Calculated properties

beta-CdTeO3 (r2SCAN-optimized structure) was studied in CAM-B3LYP, where its calculated E_gap equals 6.8 eV. In experiments on CdTeO3 (phase not stated), the band gap is 3.9 eV (direct).

Cs2In2(Te4O10)(TeO3)2 (P-1, no. 2) (r2SCAN-optimized structure) was studied in LC-ωPBE, where its calculated E_gap equals 9.6 eV.

Within r2SCAN+U, corrected for spin-orbit coupling, cubic UO2 is found to have a calculated E_gap of 1.1 eV. As measured, it has a band gap of 1.87 eV (approximate value).

PtSe2 (P-3m1, no. 164) was studied in HSE06+D3, where its calculated E_gap equals 0.0 eV. In experiments on PtSe2 (1T, P-3m1), the band gap is 0.62 eV (film, bilayer, scanning tunneling spectroscopy).

Within LAK, FeAl2O4 (Fd-3m, no. 227) is found to have a calculated E_gap of 0.9 eV.

Within LC-ωPBE, Zn3P2S8 (P-4n2) (on the r2SCAN structure) is found to have a calculated E_gap of 8.7 eV. Experimentally, it has a band gap of 3.12 eV (optical).

Na2Ta4O11 (R-3c, no. 167) (r2SCAN-optimized structure) was studied in CAM-B3LYP, where its calculated E_gap equals 8.2 eV. Experiment gives it a band gap of 4.3 eV (powder).

wurtzite BeO (P63mc) (on the r2SCAN structure) was studied in HISS, where its calculated E_gap equals 10.8 eV. In experiments on BeO (P63mc), the band gap is 10.6 eV.

Within B3LYP, MgTe2O5 (Pbcn, no. 60) is found to have a calculated E_gap of 3.9 eV.

LiInS2 (Pna21, no. 33) (r2SCAN-optimized structure) was studied in CAM-B3LYP, where its calculated E_gap equals 6.0 eV. In experiments on it, the band gap is 3.72 eV (orthorhombic wurtzite-type (beta-NaFeO2 type), single crystal, 80 K, optical absorption edge).

AsI3 (R-3, no. 148) (geometry: r2SCAN-rVV10) was studied in r2SCANh, where its calculated E_gap equals 2.8 eV. Measurements on it find a band gap of 2.08 eV (293 K, indirect, optical absorption).

Within CAM-B3LYP, Tl2BiP2S7 (C2/c, no. 15) (geometry: r2SCAN-rVV10) is found to have a calculated E_gap of 5.4 eV.

Within r²SCAN, Tl2Hg3Te4 (C2/c, no. 15) is found to have a calculated E_gap of 1.1 eV. In experiments on Tl2Hg3Te4 (C2/c), the optical gap is 0.9 eV (at an unstated temperature).

Within RPBE, mullite-type Bi2Ga4O9 is found to have a calculated E_gap of 3.0 eV. As measured, it has a band gap of 2.75 eV (powder).

Within G0W0@r2SCAN, Pb2NbO2(SeO3)2Cl (P21, no. 4) (r2SCAN-optimized structure) is found to have a calculated E_gap of 4.4 eV. In experiments on Pb2NbO2(SeO3)2Cl (monoclinic), the band gap is 3.67 eV.

Dy4GaSbS9 (Aea2, no. 41) (r2SCAN-optimized structure) was studied in an optimally tuned hybrid (remark: 4f levels left out), where its calculated E_gap equals 3.5 eV. Measurements on Dy4GaSbS9 (Aea2) find a band gap of 2.58 eV (orthorhombic).